NH4NaNi3(P2O7)2·2H2O (C2/c): calculated and measured properties

Volume: calculated: r2SCAN+U 10 Å³/atom | measured: 9.92 Å³/atom (diffraction)